CsCl-type TmZn | HSE06 | bulk modulus 67 GPa [measured: bulk modulus = 70.7 GPa (300 K)]
gray As (#166) | AM05, Reuss's bound, as under hydrostatic pressure | bulk modulus 45 GPa [measured: bulk modulus = 63.1 GPa (298 K)]
normal spinel ZnFe2O4 | r2SCAN+rVV10 | bulk modulus 188 GPa [measured: bulk modulus = 166 GPa (normal spinel, powder)]
CoFe2O4 (Imma) | PBEsol | bulk modulus 184 GPa [measured: CoFe2O4 (Fd-3m): bulk modulus = 185.7 GPa]
MgO | r2SCAN | bulk modulus 167 GPa [measured: bulk modulus = 163 GPa (periclase)]
cubic BaZrO3 (#221) | r2SCAN0 | bulk modulus 173 GPa
strontianite (SrCO3) (#62) | HSEsol | bulk modulus 66 GPa [measured: bulk modulus = 59 GPa (strontianite (aragonite type), single crystal, 298 K, adiabatic, from single-crystal stiffnesses, Brillouin spectroscopy)]
β-LiGaO2 | r2SCAN | bulk modulus 95 GPa
C15 ZrCr2 | RPBE | bulk modulus 171 GPa [measured: bulk modulus = 162 GPa (C15)]
eulytite (Bi4Si3O12) | SCAN | bulk modulus 67 GPa
RbTi2(PO4)3 (R-3c) | BEEF-vdW | bulk modulus 113 GPa [measured: bulk modulus = 104 GPa (R-3c, single crystal, high-pressure single-crystal XRD)]
tephroite (Mn2SiO4) | PBE+U | bulk modulus 113 GPa [measured: bulk modulus = 128 GPa (300 K, isothermal, isotropic average)]
monoclinic B4C (#8), at the r2SCAN geometry | AFQMC, under hydrostatic pressure (remark: in a supercell of 15 atoms, carried to the infinite crystal by the RPA) | bulk modulus 241 GPa [measured: B4C (R-3m): bulk modulus = 234.9 GPa (ceramic, 298 K, ultrasonic)]
hexagonal Ti3SiC2 (#194) | PBEsol | bulk modulus 197 GPa [measured: bulk modulus = 190 GPa]
rock-salt SrTe (Fm-3m) | r2SCAN+rVV10, Reuss's bound at 300 K | bulk modulus 35 GPa [measured: bulk modulus = 40 GPa]
rhombohedral Bi2MnTe4 (#166) | r2SCAN, Reuss's bound, as under hydrostatic pressure | bulk modulus 19 GPa